Task: estimate the DFT-PBEsol result for A15 Ta3Sn.
Answer: volume 18.2 Å³/atom
Experimentally, Ta3Sn (Pm-3n) has a volume of 18.36 Å³/atom (diffraction).

Q: What does r²SCAN+D3(BJ) give for the (11-20) hexagonal VSi2 surface (5.3 Å thick film)?
A: The density of states within about 0.2 eV of the Fermi level is 0.694 states/eV per atom.

Q: What does r²SCAN+SOC give for the (100) TaVMo surface in P4/nmm (7.8 Å thick film)?
A: The density of states within about 0.2 eV of the Fermi level is 0.849 states/eV per atom.

Task: estimate the WC result for the (11-20) PbAl2ZrO6 surface in P-3m1 (5.2 Å thick film).
Answer: ionization energy 4.69 eV

Task: estimate the DFT-PBEsol result for a neutral Cu vacancy in KCu4S3 in P4/mmm (cell size N_atoms = 32).
Answer: mean outward shift of the defect site's first shell of neighbours -0.068 Å and largest shift of a host atom 0.150 Å

Q: What does DFT-r2SCAN give for the (110) Ca2Ag surface in Pnma (7.1 Å thick film)?
A: The mean distance to the nearest neighbour is 2.948 Å, the distance between the film's outermost nuclei is 6.236 Å and the shortest distance between two atoms is 2.768 Å.

Task: estimate the DFT-r2SCAN result for Lu substituting for Y in YRhPtSi2 in Cmme (1 in 6).
Answer: density of states within about 0.4 eV of the Fermi level 0.320 states/eV per atom

Q: What does DFT-r2SCAN give for Au substituting for Co in D019 WCo3 in P63/mmc (1 in 18)?
A: The substitution energy is 1.21 eV.

Q: What does optB88-vdW give for the (100) Ta8V surface in I4/mmm (9.7 Å thick film) (remark: doubtful: it includes the strain energy of another functional's geometry)?
A: The surface energy is 2.55 J/m2.

Q: What does DFT-PBEsol give for Ba6Mg2In in Fmmm?
A: The density of states within about 0.4 eV of the Fermi level is 1.082 states/eV per atom.

Task: estimate the SOGGA11 result for Ni-site Zn in RuCoNi in I4mm (1 of 9 replaced).
Answer: density of states within about 0.4 eV of the Fermi level 1.512 states/eV per atom, spin polarisation near the Fermi level -4.49 %, net spin moment of the cell 6.282 μB and largest spin moment on one atom 0.510 μB

Task: estimate the DFT-HSE06 result for Ca-site Na in post-titanite CaGe2O5 (1 of 4 replaced) (remark: doubtful: it includes the strain energy of another functional's geometry).
Answer: substitution energy 6.03 eV